Task: estimate the DFT-r2SCAN result for Sr2Au3Ge (R-3m) (+0.75% biaxial strain in the (0001) plane).
Answer: unit-cell edge length a 5.888 Å, cell parameter along the c axis 13.71 Å, mass per unit volume 10.15 g/cm3, mean distance to the closest neighbouring atom 2.998 Å, shortest Au–X distance (X in the first shell) 2.848 Å and distance from gold to the furthest atom in its first coordination sphere 3.422 Å

Task: estimate the GFN1-xTB (tight binding) result for Al4As3Sb (P-4m2) (remark: without LO-TO splitting).
Answer: top zone-centre optical mode 384 cm-1

Q: What does r2SCAN+D3(BJ) give for Ge2Bi2TeSe5 (Cm)?
A: The heat of formation is -0.3 eV/atom.

Task: estimate the DFT-HSE06 result for VNi2Ag (P4/mmm) (on the lattice of VPd2Ag) (remark: without LO-TO splitting).
Answer: top zone-centre optical mode 238 cm-1

Task: estimate the N12 result for D019 Ni3In (+4.5% biaxial strain in the (11-20) plane).
Answer: density of states N(E) averaged over approximately EF ± 0.2 eV 1.345 states/eV per atom, spin polarization near the Fermi level -17.40 % and maximum site-projected spin moment 0.093 μB

Q: What does MACE-MPA-0 (machine-learned potential) give for Sc3Ir2Cu (Cmmm)?
A: The bulk modulus B is 138 GPa.

Q: What does DFT-r2SCAN give for Co2IrAl3 (P4/mmm)?
A: The lowest zone-centre optic mode frequency (negative when imaginary) is 129.8 cm-1.

Task: estimate the MACE-MPA-0+D3(BJ) (machine-learned potential) result for BeCdGeO4 (I-4).
Answer: bulk modulus B 95 GPa

Task: estimate the DFT-PBEsol result for Tl2SiSe3 (P-1) (-0.8% biaxial strain in the (001) plane) (remark: without LO-TO splitting).
Answer: top zone-centre optical mode 445 cm-1

Q: What does HISS give for SbCrO3 (R3c) (remark: doubtful)?
A: The average volume per atom is 12 Å³/atom.

Q: What does DFT-r2SCAN give for Tl3InP2Bi2 (C2)?
A: The unit-cell edge length a is 14.23 Å, the b-axis lattice constant is 6.472 Å, the cell parameter along the c axis is 6.452 Å, the mass per unit volume is 7.562 g/cm3, the mean distance to the closest neighbouring atom is 2.691 Å and the lattice angle β of the conventional cell is 116.8 deg.

Task: estimate the DFT-HSE06 result for Ba2BiInS5 (Cmc2_1).
Answer: unit-cell edge length a 4.170 Å, b-axis lattice constant 18.48 Å, cell parameter along the c axis 12.92 Å, mass per unit volume 5.064 g/cm3 and mean distance to the closest neighbouring atom 2.683 Å
In the lab, it shows a = 4.253, b = 18.252, c = 12.685 Å (293 K, diffraction, on the paper's own axes) and a density of 5.118 g/cm³ (single crystal, 293 K, X-ray density, single-crystal X-ray diffraction).